| Compound | Symmetry | Theory | Cell volume per atom [A^3/atom] | measured |
|---|---|---|---|---|
| CePd2Al2In6 | C2/m | PET-OMat-S (machine-learned potential) | 22.4 | - |
| CaLa2Ni4Ga2 | C2/m | PBEsol | 18.7 | - |
| TiSb | P213 | PBEsol | 19.0 | TiSb (P63/mmc): volume = 22.91 Å³/atom (diffraction) |
| Nb4Se3S3 | Pm | HISS+SOC | 19.0 | - |
| Mg4ZnSTe3Se | P1 | HSE06 | 28.8 | - |
| Ba6FeCoC8 | P-1 | PET-OMat-S (machine-learned potential) | 21.5 | - |
| Ag2HgSnSe4 | Pmn21 | PBEsol | 27.4 | volume = 27.13 Å³/atom (diffraction) |
| In8SeS3 | Cm | PET-MAD-S 1.6 (machine-learned potential) | 25.3 | - |